rev-vdW-DF2 gives S₂Se₂SnW [P-3m1, No. 164] an average volume per atom of 22 A^3/atom. PET-OMat-S (machine-learned potential) predicts that AlCo₅ [P-62m, No. 189] (pressure: 4 GPa) has an average volume per atom of 11 A^3/atom. SevenNet-0 (machine-learned potential) gives Cs₂GeSe₄SnSr [Cm, No. 8] an average volume per atom of 36 A^3/atom. SevenNet-l3i5 (machine-learned potential) predicts that Sn4GeSiC2 [Pm] (+4.5% uniaxial strain along [100]) has an average volume per atom of 25 A^3/atom. r²SCAN predicts that AlCoCu [I4mm, No. 107] has an average volume per atom of 12 A^3/atom. PET-OMat-S (machine-learned potential) gives IrMnRuTi [P4₂/mmc, No. 131] an average volume per atom of 14 A^3/atom. r²SCAN predicts that Sc2ZnCoGa4 [Amm2] has an average volume per atom of 16 A^3/atom. r²SCAN gives AsGa₂In₃N₄ [I-4m2, No. 119] an average volume per atom of 16 A^3/atom. MACE-MPA-0 (machine-learned potential) predicts that SSe₃Zr₅ [Cm, No. 8] has an average volume per atom of 22 A^3/atom. HSE06+D3 gives C5H3I2N [Fmm2] (at 2 GPa) an average volume per atom of 15 A^3/atom. When C5H3I2N (Fmm2) at ambient pressure is measured, the volume is 16.30 Å³/atom (148 K, diffraction). r²SCAN predicts that H₂I₄KRb [I422, No. 97] (-1.5% [100] uniaxial strain) has an average volume per atom of 36 A^3/atom. HSE06 gives AlNi₅ [P4/mmm, No. 123] (remark: doubtful: the cell isn't fully relaxed) an average volume per atom of 12 A^3/atom.